Compound; Symmetry; System; expt.; Method; Remark; Result
orthorhombic CuBiF4; No. 65; -; -; SevenNet-l3i5 (machine-learned potential); doubtful: it relaxed to a cell whose proportions differ from the given one's by over 8%; min. optical phonon freq. at Γ (imag. as negative) -65.31 1/cm
rhodochrosite (MnCO3); R-3c; +1% biaxial strain in the (10-10) plane; "unstrained MnCO3 (R-3c): a = 4.773, c = 15.642 Å (295 K, diffraction); unstrained MnCO3 (rhodochrosite, R-3c): density 3.6 g/cm³ (mean specific gravity of gem material)"; r²SCAN; -; "lattice constant c 15.67 Å; theoretical density 3.696 g cm⁻³; mean nearest-neighbor separation 1.471 Å; shortest O nearest-neighbour distance 1.292 Å; longest O–neighbour distance in the first coordination sphere 1.293 Å; perpendicular strain ε⊥ along the (10-10) normal -0.808 %"
cubic Ni4TiSiO8; No. 216; +0.8% uniaxial strain along [001]; -; PBEsol; -; computed electronic band gap 0.7 eV
vacancy-ordered double perovskite Cs2SnI6; -; -2% biaxial strain in the (001) plane; unstrained Cs2SnI6 (Fm-3m): volume 43.67 Å³/atom (293 K, diffraction); r²SCAN; -; atomic volume 45 Å3/atom
14H-SiC; -; -; SiC (α, P63mc): band gap 3.03 eV; GLLB-SC; -; computed electronic band gap 3.1 eV
orthorhombic Ca2MnVO5; No. 46; -; -; PBE+U; -; net magnetization 0.7 Bohr magnetons per atom
hexagonal LaRu3Si2; No. 191; -; LaRu3Si2 (P63/m): volume 16.55 Å³/atom (diffraction); PET-OMat-S (machine-learned potential); doubtful: it relaxed to a cell whose proportions differ from the given one's by over 8%; atomic volume 17 Å3/atom
monoclinic KCuH2O2; No. 5; -; -; PBE+D3(BJ); -; effective mass of electrons 0.87 m0